{"compound": "zinc(II) sulfate", "space_group": "F-43m", "method": "r²SCANh", "calculated smallest valence-to-conduction band gap at the same k-point [eV]": 5.923}
{"compound": "scandium orthoaluminate", "space_group": "I4/mcm", "method": "MS2", "calculated smallest valence-to-conduction band gap at the same k-point [eV]": 3.133}
{"compound": "rubidium hexafluorostannate(IV)", "space_group": "P-3", "method": "HSE06@PBE", "calculated smallest valence-to-conduction band gap at the same k-point [eV]": 7.492}
{"compound": "diantimony tritelluride", "space_group": "R-3m", "method": "mBJ", "remark": "doubtful: the gap is so narrow that the bands may be crossed or inverted", "calculated smallest valence-to-conduction band gap at the same k-point [eV]": 0.019}
{"compound": "AsSbSeTe2", "system": "2D form", "method": "revTPSS", "calculated smallest valence-to-conduction band gap at the same k-point [eV]": 0.916}
{"compound": "LaScO3", "space_group": "P3m1", "method": "LDA", "calculated smallest valence-to-conduction band gap at the same k-point [eV]": 3.647, "observed": "LaScO3 (Pnma): band gap 6.0 eV (onset of optical conductivity)"}
{"compound": "CsO3Cl", "space_group": "P21/m", "method": "HSE06@PBE", "calculated smallest valence-to-conduction band gap at the same k-point [eV]": 7.202}
{"compound": "HfSiO4", "space_group": "F-43m", "system": "-1% biaxial strain in the (001) plane", "method": "HSE06@PBE", "calculated smallest valence-to-conduction band gap at the same k-point [eV]": 6.367}
{"compound": "cubic perovskite YAlO3", "space_group": "Pm-3m", "method": "optB86b-vdW", "calculated smallest valence-to-conduction band gap at the same k-point [eV]": 3.478}
{"compound": "chalcopyrite BeSnAs2", "system": "-0.5% uniaxial strain along [110]", "method": "LDA", "calculated smallest valence-to-conduction band gap at the same k-point [eV]": 0.757}
{"compound": "2H-CuGaO2", "space_group": "P63/mmc", "method": "PBE0+D4", "calculated smallest valence-to-conduction band gap at the same k-point [eV]": 4.497, "observed": "CuGaO2 (Pna21): band gap 1.47 eV (powder, diffuse reflectance absorption edge)"}
{"compound": "boron nitride", "space_group": "P-6m2", "system": "+1.5% biaxial strain in the (0001) plane", "method": "HSE06@PBE", "calculated smallest valence-to-conduction band gap at the same k-point [eV]": 5.675, "observed": "BN (hexagonal (layered), P63/mmc): smallest direct gap 6.42 eV (film, 300 K, photocurrent excitation spectroscopy)"}